Calculated properties

## tetragonal Ga₃AsSb₂(100) slab (I-4m2), 4.2 Å thick film
r²SCAN+D4 results
VBM depth below vacuum: 5.01 eV

## rhombohedral Hf₃S₅Se (R3), freestanding sheet, 1L
r²SCAN results
orientationally averaged effective hole mass (harmonic average): 0.261 m_e

## TiSn₄S₁₀, freestanding sheet
GGA-PBE results
computed largest gap near E_F: 0.645 eV
computed energy gap between occupied and unoccupied states: 0.645 eV

## trigonal Hf₂ZrTiSe₈ (P-3m1), Bi_Se (site 3 of 4), with 3.12% bismuth
r²SCAN+D3(BJ) results
a: 3.702 Å
c-axis length: 24.83 Å
average bond length at the dopant site (3 nearest neighbors): 3.042 Å
relative variation of the volume per atom: 0.637 %

## monoclinic Pd₄SiGe₃ (Pm)
GGA-PBEsol results
formation energy from the elements: -0.54 eV atom⁻¹

## monoclinic Y₂ScGaAlN₅ (Cm)
GGA-PBEsol results
theoretical density: 5.517 g/cm3
avg. NN distance r_NN: 2.106 Å
a: 10.41 Å
lattice parameter b: 3.191 Å
c-axis length: 7.938 Å
conventional unit cell angle β: 117.2 deg

## PtNiGe2 (Pmn21), (100) surface, 7.1 Å film
MACE-MPA-0 (machine-learned potential) results
γ_surf: 1.14 J m⁻²

## Mo2S2SeTe (P3m1), neutral Se vacancy, 24-atom cell, from the pure elements
r²SCAN results
remark: doubtful: it includes the strain energy of another functional's geometry
defect formation energy: 2.97 eV

## TiNbAl6 (C2/m), neutral H interstitial, 24-atom cell
LDA results
N(E) within ~0.4 eV of E_F: 0.259 states/eV per atom

## cubic Ir₄Al₃Ga (Im-3m)
GGA-PBEsol results
S-wave velocity of the polycrystalline material: 2.644 km s⁻¹
Θ_D (elastic): 370.7 K

## orthorhombic InGa₄P₅ (Imm2)
GGA-PBE results
bulk modulus B: 72 GPa

## cubic GaP(110) slab, 11.5 Å thick film
r²SCAN results
E_vac − E_CBM: 4.22 eV
measured: electron affinity = 3.45 eV (single crystal, (110) face, cleaved surface, approximate preliminary value, photoemission)

## AuIn (P4/mmm), (110) surface, 10.7 Å film
PBE+rVV10L results
work function φ: 4.46 eV

## InGaSeTe, Te_Se× in a sheet, simulation box of 36 atoms
HSE results
computed largest gap near E_F: 2.289 eV
computed energy gap between occupied and unoccupied states: 2.289 eV

## monoclinic Li₂GaAlO₄(010) slab (C2/m), 7.2 Å thick film
GGA-PBE results
E_vac − E_CBM: 3.27 eV

## trigonal InAlSeTe (P3m1), freestanding sheet, 2-layer-thick film
PBE0@PBE results
computed band gap: 1.84 eV

## orthorhombic SnSiO₄ (Cmmm)
GGA-PBE results
remark: doubtful: it includes the strain energy of another functional's geometry
formation energy from the elements: -1.92 eV atom⁻¹

## InTe (C2/m), (010) surface, 8.9 Å film
HSEsol results
computed band gap: 1.01 eV
measured: bulk InTe (tetragonal TlSe-type, I4/mcm): band gap = 0.4 eV (77 K, scanning tunnelling spectroscopy)

## hexagonal CoCuSn(11-20) slab (P6₃/mmc), 6.4 Å thick film
GGA-PBEsol results
N(E) within ~0.2 eV of E_F: 1.146 states/eV per atom

## orthorhombic Cr₂PAs(100) slab (Pmn2₁), 6.2 Å thick film
PW91 results
remark: doubtful
computed band gap: 0.00 eV

## 3R-MoS₂ (R3m), freestanding sheet, 2-layer-thick film
GGA-PBEsol results
computed band gap: 1.09 eV

## diamond cubic Si (Fd-3m), (110) surface, 9.7 Å film, hydrogen-capped
LDA results
computed E_g^dir: 1.003 eV
measured: bulk Si (diamond, Fd-3m): smallest direct gap = 3.3 eV (300 K)

## orthorhombic TiNiSi(010) slab, 5.5 Å thick film
GGA-PBE results
work function φ: 4.44 eV

## tetragonal TaNb₃Si₄C₈ (I-4m2)
PET-OMat-S (machine-learned potential) results
formation energy from the elements: 0.19 eV atom⁻¹

## monoclinic W₆Mo(110) slab (C2/m), 13.0 Å thick film
GGA-PBE results
N(E) within ~0.2 eV of E_F: 0.661 states/eV per atom

## monoclinic SnSSe (P2/m)
HSE06@PBE results
computed E_g^dir: 1.575 eV

## LuScSi2O7 (C2)
r²SCAN results
computed band gap: 5.34 eV

## SiGe3 (P-4m2)
LDA results
highest Γ-point phonon frequency of the simulation cell: 399.4 1/cm
mixing enthalpy (reference states: Ge and Si, both in space group Fd-3m): 12.75 meV/atom

## GeSi3O8 (P-4), neutral Si vacancy (site 1 of 2), 24-atom cell
GGA-PBE results
net spin magnetisation per cell: 4 Bohr magnetons
max. atomic spin moment m_s: 0.885 Bohr magnetons

## tetragonal TiNbCN(110) slab (P4/mmm), 4.3 Å thick film
GGA-PBE results
N(E) within ~0.2 eV of E_F: 0.360 states/eV per atom

## monoclinic Li₂MnO₂F(010) slab (Cc), 8.7 Å thick film
GGA-PBEsol results
avg. NN distance r_NN: 1.884 Å
slab thickness d between the centres of the outermost atoms: 7.214 Å
minimum atomic pair distance r_min: 1.737 Å

## 1T-HfSe2 (P-3m1), sheet, 2 layers
HSE results
VBM depth below vacuum: 5.95 eV